Simulation summary

Calculations on La2PdZn4Ge3 (P-4m2) with r²SCAN yield an average volume per atom of 19.4 Å³ per atom.
Calculations on tetragonal ThAs2 with r²SCAN yield an average volume per atom of 24.2 Å³ per atom. In the lab, it shows a volume of 23.86 Å³/atom (diffraction).
Calculations on Hf3NbZn4 (P4/mmm) with r²SCAN yield an average volume per atom of 17.2 Å³ per atom.
With r²SCAN, we obtain for SrCo2N2 (Ibam) an average volume per atom of 15.0 Å³ per atom.
With r²SCAN+U, we obtain for NH4FeMo2O8 (Pnma) an average volume per atom of 11.5 Å³ per atom. Measurements on it find a volume of 11.49 Å³/atom (293 K, diffraction).
Calculations on Tl2Ni3PdSe6 (P-3m1) with r²SCAN yield an average volume per atom of 22.2 Å³ per atom.
Calculations on HfZr3Bi2 (Cmmm) with r²SCAN yield an average volume per atom of 23.2 Å³ per atom.
With r²SCAN, we obtain for Ag2Zn4Al3 (C2/m) an average volume per atom of 15.7 Å³ per atom.
With r²SCAN, we obtain for Sc2C (Fd-3m) an average volume per atom of 17.7 Å³ per atom.
Calculations on Cr2Pd4Cu3 (C2/m) with r²SCAN yield an average volume per atom of 13.8 Å³ per atom.
With r²SCAN, we obtain for Sr2Pd3In6 (P-62m) an average volume per atom of 24.9 Å³ per atom.
Calculations on Pt2AgIn (Cmmm) with r²SCAN yield an average volume per atom of 16.8 Å³ per atom.
With r²SCAN+rVV10, we obtain for C18H10Cl2N2O (P-1) an average volume per atom of 11.3 Å³ per atom.
Calculations on Fe5P6TeO24 (P1) with r²SCAN+U yield an average volume per atom of 12.4 Å³ per atom.
Calculations on Mg3Au3Ga8 (Immm) with r²SCAN yield an average volume per atom of 18.0 Å³ per atom.
Calculations on Ca2AcPaSe6 (R3) with r²SCAN+rVV10 yield an average volume per atom of 30.9 Å³ per atom.
Calculations on KCuMn2Br8 (P-3) with r²SCAN+U+rVV10 yield an average volume per atom of 28.4 Å³ per atom.
Calculations on K2ZrTeSe2 (Cmcm) with r²SCAN+rVV10 yield an average volume per atom of 33.2 Å³ per atom.
Calculations on Ti3CrIr2 (P4/mmm) with r²SCAN yield an average volume per atom of 14.5 Å³ per atom.
Calculations on Pt2SbS4 (I4_1/a) with r²SCAN yield an average volume per atom of 19.2 Å³ per atom.
Calculations on Ag2Zr(SeO3)2F2 (Cmce) with r²SCAN yield an average volume per atom of 14.1 Å³ per atom. When Ag2Zr(SeO3)2F2 (Cmce) is measured, the volume is 13.97 Å³/atom (293 K, diffraction).
With r²SCAN, we obtain for Li5SiP3 (Cc) an average volume per atom of 17.1 Å³ per atom.
Calculations on CaMg11Ag (C2/m) with r²SCAN yield an average volume per atom of 23.3 Å³ per atom.
Calculations on Rb2NiAuO4 (Cm) with r²SCAN+U yield an average volume per atom of 20.6 Å³ per atom.
Calculations on Nb2RuPd (P4/mmm) with r²SCAN yield an average volume per atom of 16.0 Å³ per atom.
Calculations on LaY5Ag4 (P4/mmm) with r²SCAN yield an average volume per atom of 26.2 Å³ per atom.
With r²SCAN, we obtain for SrCaNi2P2 (P-3m1) an average volume per atom of 18.8 Å³ per atom.
Calculations on La2ZnSb4 (P-4m2) with r²SCAN+rVV10 yield an average volume per atom of 28.4 Å³ per atom.
Calculations on BaRhPt2In4 (R-3m) with r²SCAN yield an average volume per atom of 23.1 Å³ per atom.
Calculations on Y2ScAu3 (P4/mmm) with r²SCAN yield an average volume per atom of 21.8 Å³ per atom.
Calculations on Mg2FeIrP2 (Ibam) with r²SCAN yield an average volume per atom of 15.0 Å³ per atom.
With r²SCAN+rVV10, we obtain for C8H20N2O4 (P-1) an average volume per atom of 8.0 Å³ per atom.